- CrRuO5 [P-1]: r2SCAN+rVV10 calculated least direct gap 0.38 eV
- Sn$_2$GeAs$_4$ [C2/m]: r2SCAN+rVV10 calculated least direct gap 0.62 eV
- Cs$_3$OsO$_6$ (cesium osmium oxide) [P6$_3$/mmc]: HSE06 calculated least direct gap 2.47 eV
- SrBi2Se4 [R-3m], no spin: r2SCAN calculated least direct gap 1.14 eV
- KCuS [I4/mmm]: HSE06 calculated least direct gap 3.10 eV
- ordered Mg$_{0.5}$Zn$_{0.5}$Sn$_{0.5}$Si$_{0.5}$As$_2$ [I$\bar{4}$]: HSE06 calculated least direct gap 1.63 eV
- cubic perovskite strontium metasilicate: HSE06 calculated least direct gap 5.41 eV
- Fr6Te2S [Pnma]: HSE06 calculated least direct gap 2.22 eV
- CaSnN2 [Fdd2]: r2SCAN+rVV10 calculated least direct gap 1.66 eV [measured: CaSnN2 (R-3m): band gap = 2.3 eV (UV-vis diffuse reflectance)]
- SrMnWO$_6$ (strontium manganese tungsten oxide) [P$\bar{3}$1c]: r2SCAN+U calculated least direct gap 2.77 eV
- MnSnVO$_6$ (manganese tin vanadium oxide) [P312]: r2SCAN+U+rVV10 calculated least direct gap 0.76 eV
- strontium monoxide [R3m]: r2SCANh calculated least direct gap 4.50 eV, density 4.73 g/cm³, energy above competing phases 226 meV/atom [measured: SrO (phase not stated): smallest direct gap = 5.79 eV (2 K, at X); SrO (rock salt, Fm-3m): density = 4.99 g/cm³ (300 K, X-ray density)]
- Y$_2$SnSe$_4$ (yttrium tin selenide) [C2/m]: HSE06 calculated least direct gap 1.95 eV, calculated band gap with spin-orbit coupling 1.91 eV
- C$_{28}$H$_{30}$O$_2$N$_8$Se$_8$S$_4$ [P$\bar{1}$]: HSE06+D3 calculated least direct gap 2.34 eV, density 2.20 g/cm³, energy above competing phases 304 meV/atom
- K$_3$CS$_3$Cl [R$\bar{3}$c]: HSE06 calculated least direct gap 2.84 eV
- HfSbSiSe6 [C2/m]: HSE06+D3 calculated least direct gap 0.92 eV, density 5.88 g/cm³
- MnSiN2 [Pna21]: HSE06 calculated least direct gap 4.35 eV
- CsAgF$_6$ (cesium silver fluoride) [R$\bar{3}$]: r2SCAN calculated least direct gap 2.13 eV
- ScFe$_2$SbS$_5$ [C2/m]: HSE06+D3 calculated least direct gap 2.02 eV, density 4.35 g/cm³
- Sn$_2$CoO$_2$F$_3$ [Pc]: r2SCAN+U+rVV10 calculated least direct gap 2.32 eV
- Zn$_2$MoTc$_2$N$_6$ (zinc molybdenum technetium nitride) [Cm]: HSE06 calculated least direct gap 0.67 eV
- CsHgF$_2$ (cesium mercury fluoride) [I$\bar{4}$m2]: r2SCAN calculated least direct gap 1.11 eV
- RbTlFeCrVO$_9$P [C2/m]: r2SCAN+U calculated least direct gap 1.83 eV
- ZrNbWN5 [Pnma]: r2SCAN calculated least direct gap 1.07 eV